Calculations on YSeI (Pmmn) (-2% biaxial strain in the (001) plane) with HSE06+D3 (remark: without LO-TO splitting) yield a highest Γ-point phonon frequency of 226 1/cm.
With DFT-LDA, we obtain for GeBiTe3 (P-31m) an E_f of -0.12 eV/atom.
With HSE06 hybrid DFT, we obtain for Ge4Si (C2/m) (remark: doubtful: it includes the strain energy of another functional's geometry) an E_f of 0.01 eV/atom.
Calculations on HgKNaTe (F-43m, no. 216) with PET-OMat-S (machine-learned potential) yield an incompressibility of 17 GPa.
With GGA-PBEsol, we obtain for Cu6ZnMg2Ba3 (C2/m, no. 12) an incompressibility of 43 GPa.
With r2SCAN meta-GGA, we obtain for rock-salt ZrN (Fm-3m) (-1.6% biaxial strain in the (110) plane) an electronic density of states near the Fermi level (within about 0.2 eV) of 0.315 states/eV per atom, a mean magnitude of the group velocity on the Fermi surface of 10.49 10⁵ m/s, a directionally averaged bare plasma frequency of 8.961 eV, a direction-averaged ρλ of 6.723 10⁻¹⁶ Ω m², a total energy per atom referenced to zero strain of 9.629 meV per atom and a mean in-plane stress σ∥ (positive = tensile) of -8.443 GPa. When ZrN (Fm-3m) is measured, the plasma energy is 7.35 eV (film, 295 K, Drude-Lorentz fit to published optical spectra).
Calculations on ZnNiAs (F-43m, no. 216) with GGA-PBEsol (remark: without LO-TO splitting) yield a highest Γ-point phonon frequency of 225 1/cm.
Calculations on Al2InP3 (I-4m2, no. 119) ((001) in-plane biaxial strain of -1%) with DFT-LDA yield a calculated Eg (direct) of 1.682 eV.
Calculations on AlB6N4P3 (R3m, no. 160) (+3% biaxial strain in (0001), no Poisson relaxation) with r2SCAN meta-GGA yield a mean NN distance of 1.694 Å, a minimum first-shell distance around B of 1.524 Å and a longest B–X distance (X = first-shell neighbor) of 1.960 Å.
Calculations on AlCuV (P4/nmm, no. 129) with GGA-PBEsol yield an electronic density of states near the Fermi level (within about 0.4 eV) of 0.578 states/eV per atom.
Calculations on GaIn5P4Sb2 (C222, no. 21) (+0.5% axial strain in the [010] direction) with r2SCAN meta-GGA yield an average volume per atom of 27.6 Å^3/atom.
Calculations on NiNb4 (C2/m, no. 12) with HSE06 hybrid DFT yield an electronic density of states near the Fermi level (within about 0.2 eV) of 0.683 states/eV per atom.
With r2SCAN meta-GGA, we obtain for Ga2PSb (C2/m, no. 12) an average volume per atom of 20.1 Å^3/atom.
With GGA-PBEsol, we obtain for HfTi3Mo2Pt2 (I4mm) (+2.4% biaxial strain in the (110) plane) an average volume per atom of 16.2 Å^3/atom.
Calculations on LaPdZnGe2 (I-4m2) (-2% biaxial strain in the (110) plane) with GGA-PBEsol (remark: without LO-TO splitting) yield a highest Γ-point phonon frequency of 254 1/cm.
Calculations on hafnium silicate (I-4m2, no. 119) with DD-PBE0 yield a calculated Eg (direct) of 6.562 eV.